Calculated properties

- SrPd2B2 (space group Fddd): r2SCAN mean density of states in a window of roughly ±0.2 eV centred on EF 0.418 states/eV per atom
- SrLa2Te2F4 (space group I4/mmm), +2% uniaxial strain along [001], other dimensions held: HSE06 average nearest-neighbor distance 2.729 angstrom, minimum first-shell distance around La 2.654 angstrom, maximum first-shell La–neighbour separation r_max 2.654 angstrom
- La4IrSeS2 (space group P2/m), -2.4% uniaxial strain along [001]: PBEsol atomic volume 25.5 Å3/atom
- RhCoAl2 (space group Fm-3m): TASK calculated band gap 0.00 eV
- C16H22Br6F2N2Sn (space group P-1): rVV10 calculated Eg^dir 1.754 eV [lab value: optical gap 2.58 eV]
- CuSbAs2 (space group I-42d): SevenNet-0 (machine-learned potential) C44 1.77 GPa, Hill-averaged Poisson ratio 0.479, aggregate compressional wave velocity VP 3.136 km s⁻¹, transverse wave speed cT in a polycrystalline solid 0.625 km s⁻¹, Debye temperature from elastic constants 72.68 K
- RbK4CuSb2 (space group R-3m): PET-MAD-S 1.6 (machine-learned potential) lowest q = 0 optical phonon frequency ν_opt (minus sign if imaginary) 39.40 cm-1
- C16H24B2P2 (space group P-1): rVV10 electron effective mass m* 2.24 m_0
- Pb6IrO (space group P-31m): SevenNet-l3i5 (machine-learned potential) E_form -0.08 eV/atom
- CuZnHgBSe4 (space group I-4), +1% uniaxial strain along [100], other dimensions held: PBEsol strain energy per atom 0.633 meV per atom, σ (uniaxial, tension positive) 1.040 GPa
- HfZr2Se6 (space group P-31c): PET-OMat-S+D3(BJ) (machine-learned potential) atomic volume 24.3 Å3/atom
- Cd4SeTeS2 (space group Amm2), -0.8% biaxial strain in the (100) plane: HSE06@PBE calculated Eg^dir 1.141 eV